Simulation summary

r²SCAN+U gives monoclinic FeTl3F6 (space group #14) an energy of formation of -2.2 eV/atom.
r2SCAN predicts that trigonal ZrCa2Si6 (space group #164) has an energy of formation of -0.4 eV/atom.
r2SCAN gives hexagonal NiLu2As2 (space group #194) an energy of formation of -1.3 eV/atom.
HSE06 gives cubic perovskite CaRbF3 an energy of formation of -3.6 eV/atom.
r2SCAN gives rhombohedral WTaKO6 (space group #146) (spin-paired calculation) an energy of formation of -2.6 eV/atom.
PBE predicts that V2MnBC2 (space group Cmcm) has an energy of formation of -0.5 eV/atom.
Measurements on Ag2Se (P212121) find a formation enthalpy of -43 kJ/mol (298 K, thermochemical tables). r2SCAN gives Ag2Se (space group P6222) an energy of formation of 0.0 eV/atom.
r²SCAN+rVV10 predicts that tetragonal SnY2Se5 (space group #139) has an energy of formation of -1.4 eV/atom.
r2SCAN gives tetragonal Zn2MnAs2 (space group #115) an energy of formation of -0.2 eV/atom.
r²SCAN+U predicts that monoclinic CoHo4LiO8 (space group #12) has an energy of formation of -3.3 eV/atom.
PBE predicts that monoclinic MnCoLa2O6 has an energy of formation of -2.4 eV/atom.
r2SCAN gives monoclinic Mo2Pa2O11 (space group #12) an energy of formation of -2.9 eV/atom.
r2SCAN predicts that monoclinic Zn2B2O5 (space group #5) (spin-paired calculation) has an energy of formation of -2.1 eV/atom.
r²SCAN+rVV10 gives rhombohedral HfHgO3 (space group #167) an energy of formation of -2.4 eV/atom.
PBE gives cubic Ti4CdCu3O12 (space group #204) an energy of formation of -2.0 eV/atom.
PBE gives Mn3NiPd2 (space group P4/mmm) an energy of formation of -0.2 eV/atom.
r2SCAN predicts that tetragonal CdNa2GeO4 (space group #121) has an energy of formation of -1.7 eV/atom.
optB86b-vdW predicts that triclinic SeOBrCl3 (space group #1) has an energy of formation of -0.4 eV/atom.
r2SCAN gives SmSbTe (space group P4/nmm) an energy of formation of -1.4 eV/atom.
r2SCAN gives trigonal MnCa2PCl3 (space group #156) an energy of formation of -2.1 eV/atom.
HSE06 predicts that monoclinic Ag2LiK3As2 (space group #12) has an energy of formation of -0.5 eV/atom.
r2SCAN predicts that monoclinic NiSiP4 (space group #10) has an energy of formation of -0.2 eV/atom.
r²SCAN+rVV10 predicts that triclinic VSrOF5 (space group #1) has an energy of formation of -3.5 eV/atom.
r2SCAN gives orthorhombic Sn3TlSrRb3 (space group #36) an energy of formation of -0.4 eV/atom.